We ran LDA on the (100) facet of Si2TiZr (No. 31) (t_film = 3.7 Å) (remark: doubtful: it includes the strain energy of another functional's geometry) and found that its surface energy γ is 2.2 J/m^2. When the O_i^0 defect in B4 magnesium oxide (48-atom simulation cell, O-rich chemical potentials) is calculated with MACE-MPA-0 (machine-learned potential), the energy of formation is 1.0 eV. We ran HSE06@PBE on the (110) facet of zinc-blende gallium arsenide (t_film = 4.0 Å) and found that its calculated minimum direct energy gap is 2.475 eV. In experiments on bulk GaAs (zincblende, F-43m), the band gap is 1.42 eV (297 K, earlier measurement quoted from literature). We ran GGA-PBEsol on the V_Ga^0 defect (site 3 of 4) in Ga4Se7Sn (No. 7) (24-atom supercell, referenced to the pure elements) and found that its energy of formation is 2.7 eV. When the (010) facet of MoNbSi8W2 (No. 65) (t_film = 11.9 Å) is calculated with GGA-PBEsol, the work function φ is 4.5 eV. When titanium orthosilicate (No. 65) is calculated with GGA-PBEsol, the calculated widest DOS gap near the Fermi level EF is 1.045 eV and the calculated E_LUMO − E_HOMO is 1.045 eV. When an ultrathin sheet of CdH2O2 (No. 164) (1L nanosheet) is calculated with PBEsol+D3(BJ) (remark: doubtful), the directional harmonic mean hole mass ⟨1/mh*⟩⁻¹ is 1.246 m_e. We ran r²SCAN on the (100) facet of AlCu3 (No. 59) (t_film = 8.5 Å) and found that its work function φ is 4.9 eV. When the (001) facet of rock-salt scandium nitride (No. 225) (t_film = 6.8 Å) is calculated with GGA-PBEsol, the E_vac − E_CBM is 3.2 eV. We ran GGA-PBEsol on HfN3Ti2 (No. 71) and found that its bulk elastic modulus is 287 GPa. We ran PBE+D3(BJ) on an ultrathin sheet of 1T-SSeSn (2-layer stack) (remark: doubtful) and found that its ionization potential (IP) is 5.9 eV. We ran MACE-MPA-0 (machine-learned potential) on Al3Mg5 (No. 38) and found that its Voigt–Reuss–Hill shear modulus is 17.48 GPa, its aggregate Young's modulus Y (VRH) is 46.92 GPa, its highest Gamma-point phonon wavenumber of the calculated cell is 257.2 cm-1, its mixing energy relative to Mg and Al in the P63/mmc structure is 10.38 meV per atom, its Poisson's ratio (Voigt–Reuss–Hill average) is 0.343 and its polycrystalline P-wave velocity is 5.920 km s⁻¹. We ran LDA on the (10-10) facet of molybdenum phosphide (No. 194) (t_film = 11.0 Å) and found that its average distance from each atom to its closest neighbor is 2.373 angstrom, its slab thickness d between the centres of the outermost atoms is 10.14 angstrom and its shortest interatomic contact is 2.286 angstrom. We ran MACE-MPA-0 (machine-learned potential) on Cs2LiNaO4Si (No. 1) and found that its Voigt–Reuss–Hill shear modulus is 13.10 GPa, its aggregate Young's modulus Y (VRH) is 35.15 GPa, its highest Gamma-point phonon wavenumber of the calculated cell is 884.0 cm-1, its formation energy referenced to the P-1 phases of Cs2Li2SiO4 and Cs2Na2SiO4 is 17.80 meV per atom, its Poisson's ratio (Voigt–Reuss–Hill average) is 0.341 and its polycrystalline P-wave velocity is 3.714 km s⁻¹. When the I_i^0 defect in BrIO6Rb2 (No. 160) (30 atoms per supercell) is calculated with LDA (remark: doubtful), the net spin magnetic moment per cell is 0.500 μ_B and the largest local spin magnetic moment μ_spin is 0.125 μ_B. When a Bi atom occupying an Al lattice site in YRu$_{3}$Al$_{2}$ (P6/mmm) (on 1 of 12 sublattice sites) is calculated with GGA-PBE (remark: doubtful: it includes the strain energy of another functional's geometry), the substitution energy is 2.6 eV.